Simulation summary

Task: estimate the r²SCAN+rVV10 result for MnAlSi (space group I4mm).
Answer: formation energy per atom -0.3 eV per atom

Q: What does r2SCAN give for the (0001) facet of Ga3Ta5C (space group No. 193)?
A: The surface energy σ is 2.7 J m⁻².

Task: estimate the LDA result for NiTiSb (space group No. 216).
Answer: B_0 152 GPa

Task: estimate the r²SCAN with the gap of HSE06, with independent particles result for Al4Ca6Sb7As (space group No. 6).
Answer: k_film(365 nm) 2.40 and 365 nm refractive index (RI) of the film 4.07

Q: What does r²SCAN+U give for VFe2O5 (space group No. 15)?
A: The B_0 is 207 GPa.

Q: What does linear response in r²SCAN give for AlZr3 (space group No. 223) (spin-orbit: if heavy)?
A: The electron-phonon coupling strength from r²SCAN with any correction for spin-orbit interaction is 0.73.

Task: estimate the r2SCAN result for AlRu4TaTiSi (space group No. 123) (temperature: 300) (remark: without scattering by electrons).
Answer: lattice contribution to the thermal conductivity at 300 K, maximized over direction (Boltzmann equation, r2SCAN functional) 19.89 W/(m K), average LTC at 300 K excluding isotope scattering, from r2SCAN Boltzmann transport calculations 21.52 W/(m K), κ_ph,a (300 K, r2SCAN BTE) 19.89 W/(m K), component of the lattice thermal conductivity tensor along b at 300 K (DFT-r2SCAN, BTE) 19.89 W/(m K) and lattice thermal conductivity along the c axis at 300 K (BTE, r2SCAN) 16.83 W/(m K)

Task: estimate the r2SCAN result for Mn3KN (space group No. 123).
Answer: shear modulus 15 GPa and Young's modulus 41 GPa

Task: estimate the r2SCAN result for YCa4N3 (space group No. 166).
Answer: width of the transparency window above the lowest plasmon 0.69 eV, hyperbolic window width ΔE 0.91 eV, chroma C* 5, CIE L* 54, CIELAB a* -4 and b* (yellowness/blueness) -3

Q: What does r2SCAN give for the (0001) facet of lead metaniobate (space group No. 147)?
A: The surface energy σ is 0.3 J m⁻².

Q: What does r2SCAN give for Cr4Ta2Si5 (space group No. 72)?
A: The formation energy per atom is -0.4 eV per atom.

Task: estimate the Boltzmann equation in PET-MAD, on a structure that the potential relaxed and DFT didn't result for GaInTe3Se2 (space group No. 1) (temperature: 300).
Answer: off-diagonal fraction κ_OD/κ_L at 300 K (phonon Boltzmann transport, MLFF) 2.26 %, fraction of the scattering of heat-carrying phonons arising from four-phonon (4ph) processes at 300 K in a Boltzmann transport calculation with a machine learning interatomic potential (MLIP) 10.9 %, mean free path above which phonons carry half of the heat at 300 K (Boltzmann transport, machine-learned potential) 44.9 nm, 300 K lattice thermal conductivity (LTC) along a from the Peierls–Boltzmann equation using a machine-learned potential 1.90 W/(m K), b-axis lattice thermal conductivity at 300 K (machine-learned interatomic potential, phonon BTE) 1.95 W/(m K) and MLIP-based BTE lattice thermal conductivity along c at 300 K 2.65 W/(m K)

Task: estimate the r²SCAN's bands fitted to HSE06's (with spin-orbit coupling) result for Cd2AgTlTe4 (space group No. 31) (temperature: 300, bands: hse06, carriers: electrons, doping: 19).
Answer: E_g of the adopted band structure in HSE06 with spin-orbit interaction 0.50 eV

Q: What does r²SCAN+rVV10 give for Cs2Si2Te5 (space group No. 198)?
A: The formation energy per atom is -0.6 eV per atom.

Task: estimate the G0W0 from r²SCAN result for NbCa6O8 (space group No. 65) (gap: G0W0, wavelength: 589, thickness: 500).
Answer: calculated G0W0 band gap used for the scissor correction of the spectrum 1.93 eV and calculated G0W0 band gap 1.93 eV

Q: What does r²SCAN+rVV10 give for Mg4CdSe5 (space group P3m1)?
A: The formation energy per atom is -1.3 eV per atom.

Q: What does the Boltzmann equation for a metal (on r²SCAN's electron-phonon coupling, with PBEsol's spin-orbit correction) give for Hf4ScN4 (space group No. 87)?
A: The electronic mean free path ℓ at T = 300 K from r²SCAN, with any spin–orbit coupling correction included is 5.6 nm, the phonon-limited electrical resistivity at 300 K is 33.50 μΩ cm, the r2SCAN resistivity of a square wire of width 8 nm at 300 K, including any spin-orbit correction is 40.9 μΩ cm, the electron Drude lifetime τ_D at T = 300 K from r2SCAN, with spin–orbit correction if any is 8.8 fs, the r2SCAN electrical resistivity anisotropy ratio (max/min, including any SOC correction) is 1.43 and the r2SCAN electron-phonon resistivity at 300 K in the lowest-resistivity direction, including any SOC correction is 26.78 μΩ cm.

Q: What does strained cells' stresses (r²SCAN+rVV10) give for Cs3Sb2Br9 (space group P-3m1) (temperature: 300, bands: hse06, carriers: holes, doping: 19)?
A: The longitudinal modulus M passed to AMSET is 27 GPa.

Q: What does r2SCAN give for Sn3Al2F12 (space group No. 164)?
A: The net spin moment is 0.0 μB/atom.

Task: estimate the PBEsol result for Al4Ga4Cu3Ni (space group No. 215).
Answer: shear modulus 50 GPa and Young's modulus 129 GPa

Task: estimate the HSE06 result for AlZnLaP2O (space group No. 31).
Answer: net spin moment 0.0 μB/atom

Q: What does r2SCAN give for BeCu2SiS4 (space group No. 111)?
A: The mass density is 3.66 g/cm^3 and the cohesive energy (E_coh) is 4.21 eV per atom.

Measurements on LuPO4 (I41/amd) find a volume of 11.45 Å³/atom (diffraction).
Task: estimate the r2SCAN result for lutetium orthophosphate (space group No. 63).
Answer: cell volume per atom 12 Å^3/atom

Task: estimate the r²SCAN+U result for AuFeO2 (space group No. 92).
Answer: calculated minimum vertical gap between the valence and conduction bands 2.39 eV